Computed values

formula	space group	case	method	remark	highest zone-center phonon [cm-1]	experiment
PbInN	No. 129	-	hybrid DFT (HSE06)	without LO-TO splitting	566	-
ordered Sn0.2Si0.3Ge0.5	No. 160	sheared by +2.25% between the [0001] and [1-100] axes	DFT (r2SCAN)	without LO-TO splitting	393	-
Nb3VP4	No. 156	lattice fixed to that of Hf3VP4	DFT (PBEsol)	without LO-TO splitting	365	-
RbZn4P2As	No. 123	-	DFT (PBEsol)	without LO-TO splitting	309	-
iron dinitride	No. 58	lattice fixed to that of RuN2	DFT (PBEsol)	without LO-TO splitting	1039	-
Sr2MnO2Cl2	I4/mmm	+1.6% uniaxial strain along [001], other dimensions held	DFT (PBEsol)	without LO-TO splitting	509	-
SbRh3	No. 221	+2.4% biaxial (001) strain at constant perpendicular cell length	DFT (r2SCAN)	without LO-TO splitting	207	-
cubic copper nitride	-	biaxially strained by +2.4% in the (110) plane	hybrid DFT (HSE06)	without LO-TO splitting	673	Cu3N (cubic anti-ReO3, Pm-3m): highest zone-centre phonon 629.1 cm⁻¹ (film, FTIR reflectivity and transmissivity)